Simulation summary

orthorhombic CaPtAuAl$_{2}$ (space group Fmm2) / HSE12s+SOC / cell volume per atom: 19.6 Å^3/atom
Pb₄CdTeSSe₃ (space group Pm) / PET-OMat-S (machine-learned potential) / cell volume per atom: 29.5 Å^3/atom
tetragonal ordered Mg$_{0.5}$Cd$_{1.5}$Sc$_{3}$Ag (space group I4mm) / MACE-MPA-0 (machine-learned potential) / cell volume per atom: 21.7 Å^3/atom
Mo4As3P (space group Pm) / optPBE-vdW / cell volume per atom: 16.3 Å^3/atom
monoclinic Au$_{5}$In (space group P2/m) / DFT (PBEsol) / cell volume per atom: 17.6 Å^3/atom
hexagonal FeB (space group P$\bar{6}$m2) / DFT (PBEsol) / cell volume per atom: 8.0 Å^3/atom [experiment: FeB (Pnma): volume = 8.23 Å³/atom (300 K, diffraction)]
triclinic Ag$_{8}$Cu (space group P$\bar{1}$) / EAM (force field) / cell volume per atom: 16.6 Å^3/atom
orthorhombic In$_{3}$P$_{2}$Sb (space group Pmm2) / PET-OMat-S (machine-learned potential) / cell volume per atom: 29.6 Å^3/atom
triclinic ordered Mg$_{0.8}$Zn$_{0.2}$S$_{0.2}$Te$_{0.2}$Se$_{0.6}$ (space group P1) / SevenNet-l3i5 (machine-learned potential) / cell volume per atom: 26.8 Å^3/atom
cubic ordered CdSe$_{0.75}$S$_{0.25}$ (space group P$\bar{4}$3m) / r2SCAN meta-GGA / cell volume per atom: 28.1 Å^3/atom
tetragonal ordered Cs$_{0.75}$K$_{0.25}$AgF$_{3}$ (space group P422) / SevenNet-l3i5 (machine-learned potential) / cell volume per atom: 18.1 Å^3/atom
monoclinic ordered Hf$_{0.75}$Ti$_{0.25}$Zr$_{2}$N (space group C2/m) / DFT (PBEsol) / cell volume per atom: 17.3 Å^3/atom
monoclinic RbTlCdSe$_{2}$ (space group C2/m) / DFT (PBEsol) / cell volume per atom: 32.8 Å^3/atom
trigonal SrMgPt$_{2}$Si$_{2}$ (space group P$\bar{3}$m1) / PET-OMAD-S (machine-learned potential) / cell volume per atom: 18.8 Å^3/atom
triclinic CsCN$_{4}$O$_{2}$ (space group P$\bar{1}$) / DFT (PBEsol) / cell volume per atom: 15.4 Å^3/atom [experiment: volume = 15.01 Å³/atom (153 K, diffraction)]
Sn2SeTe (space group Pmm2) / PET-OMat-S (machine-learned potential) / cell volume per atom: 31.0 Å^3/atom
monoclinic Ca$_{2}$Mg$_{2}$Ag$_{3}$Au$_{5}$In$_{4}$ (space group Cm) / r2SCAN meta-GGA / cell volume per atom: 20.5 Å^3/atom
monoclinic YAl$_{3}$O$_{6}$ (space group C2/c) / MACE-MPA-0+D3(BJ) (machine-learned potential) / cell volume per atom: 10.8 Å^3/atom
Zr8NO2 (space group P-3m1) / SevenNet-0 (machine-learned potential) / cell volume per atom: 19.0 Å^3/atom
monoclinic V$_{3}$S$_{4}$ (space group C2/m) / BLYP / cell volume per atom: 16.9 Å^3/atom [experiment: volume = 15.62 Å³/atom (diffraction)]
cubic Ru (space group Fm$\bar{3}$m) / DFT (PBEsol) / cell volume per atom: 13.4 Å^3/atom [experiment: Ru (P63/mmc): volume = 13.57 Å³/atom (diffraction)]
Zr3ScFeCo3 (space group C2/c) / MACE-MPA-0 (machine-learned potential) / cell volume per atom: 16.0 Å^3/atom
orthorhombic Mg$_{4}$La$_{2}$PtCu (space group Amm2) / DFT (PBEsol) / cell volume per atom: 22.7 Å^3/atom
orthorhombic CoPd$_{3}$Zr$_{2}$Si$_{4}$ (space group C222) / PET-OMat-S (machine-learned potential) / cell volume per atom: 15.4 Å^3/atom